DFT results

SnTiPb2O6 (I4mm), uniaxial strain ∥ [100]: +2%, transverse dimensions constant / GGA-PBEsol / energy relative to the unstrained cell 3.673 meV/atom / uniaxial stress, positive in tension 4.983 GPa
NaCuO (I4/mmm), +1.5% uniaxial strain along [100] / GGA-PBE / volume 15.8 Å³ per atom [experiment: unstrained NaCuO (I4/mmm): volume 15.27 Å³/atom (diffraction)]
V3RuCo2Si3 (Imm2) / GGA-PBEsol / lattice constant a 3.865 Å / lattice constant b 11.92 Å / lattice constant c 5.414 Å / density 6.074 g/cm³ / mean distance to the nearest neighbour 2.334 Å / shortest distance from Ru to its first shell of neighbours 2.317 Å
Zr2PbBaO6 (Cm), (100) biaxial strain, ε = -1.5% / GGA-PBEsol / mean electron effective mass 0.60 electron masses